First-principles data

At the LDA level, Ru2Si [P-62m] (fixed Pd2Si cell) shows a net spin moment of 0.00 μB/atom.
According to PET-MAD-S 1.6 (machine-learned potential), Si2As2O [Cmc21] has a minimum optical phonon frequency ω_min at the Γ point (imaginary modes negative) of 74.89 cm-1, a lattice thermal conductivity (κxx + κyy + κzz)/3 at 300 K of 19.06 W m⁻¹ K⁻¹ and an orientation-averaged phonon thermal conductivity at 300 K for isotopically pure material of 19.13 W m⁻¹ K⁻¹.
According to PBE0, BaCu2Se2 [I4/mmm] has a theoretical bandgap energy of 1.91 eV. Measurements on BaCu2Se2 (Pnma) find a band gap of 1.63 eV (diffuse reflectance).
At the LDA level, CrB-type CaSi [Cmcm] shows an electronic DOS in a window of about ±0.2 eV centered on the Fermi energy of 0.458 states/eV per atom.
According to AM05, LaAl2Ge2 [P-3m1] (uniaxial [0001] strain of +2%, laterally clamped) has a theoretical bandgap energy of 0.00 eV. Experimentally, unstrained LaAl2Ge2 (P-3m1) has a band gap of 0 eV (a metal, no gap).
According to LDA, YLu3Pt4Sb4 [P-43m] has an energy of mixing ΔE_mix (reference states: YPtSb and LuPtSb, both in space group F-43m) of 0.831 meV atom⁻¹.
At the PBEsol level, antifluorite Li2S (under uniaxial strain of -3% in the [111] direction) shows a strain energy Es of 3.850 meV atom⁻¹ and a longitudinal stress in uniaxial tension (+) or compression (−) of -2.551 GPa.
At the vdW-DF2 level, AlBNP [R3m] shows a theoretical bandgap energy of 1.50 eV.